GGA-PBE gives rhombohedral Zn2SSe in R-3m a density of states within about 0.2 eV of the Fermi level of 0.217 states/eV per atom and a mean Fermi velocity of 3.865 10⁵ m/s.
LDA predicts that GeSi3 in R3m (+1% biaxial strain in the (0001) plane) has an energy relative to the unstrained cell of 2.678 meV/atom and a mean in-plane stress, positive in tension of 2.107 GPa.
GGA-PBEsol gives tetragonal GeSnO4 in P-42_1m (remark: doubtful) a mean electronic relative permittivity of 4.618 and a long-wavelength refractive index (mean over directions) of 2.149.
GGA-PBE gives cubic YAuAl in F-43m an energy of formation of -0.6 eV per atom.
PET-OMat-S+D3(BJ) (machine-learned potential) gives tetragonal InBN2 in P-4m2 an elastic constant C44 of 116.3 GPa, a Poisson's ratio (Hill average) of 0.276, a longitudinal speed of sound in a polycrystal of 7.442 km/s, a transverse speed of sound in a polycrystal of 4.136 km/s and an elastic Debye temperature of 636.5 K.
GGA-PBE gives trigonal PbZnSSe in P3m1 (at 2 GPa) a calculated smallest direct gap of 0.955 eV.
GGA-PBE gives monoclinic SnPSe3 in P2_1/c a volume of 27 Å³ per atom. As measured, it has a volume of 25.23 Å³/atom (diffraction).
PBEsol+D3(BJ) predicts that tetragonal Al2SbP in P-4m2 (Pm order with 67% unlike pairs) (remark: doubtful: it includes the strain energy of another functional's geometry) has an energy relative to the R3m order of -16.15 meV/atom.
GGA-PBE predicts that antifluorite sodium telluride (+2.4% uniaxial strain along [111], other dimensions held) has an energy relative to the unstrained cell of 1.964 meV/atom and a uniaxial stress, positive in tension of 0.779 GPa.
BLYP gives monoclinic W2MoSi6 in C2/m (-1.2% uniaxial strain along [001]) a density of states within about 0.2 eV of the Fermi level of 0.087 states/eV per atom.
SevenNet-l3i5 (machine-learned potential) gives NiAs-type cobalt arsenide a volume of 14 Å³ per atom. Measurements on CoAs (Cmcm) find a volume of 13.43 Å³/atom (diffraction).
LAK predicts that SrMgCuSb2 in P3m1 has an energy of formation of -0.5 eV per atom.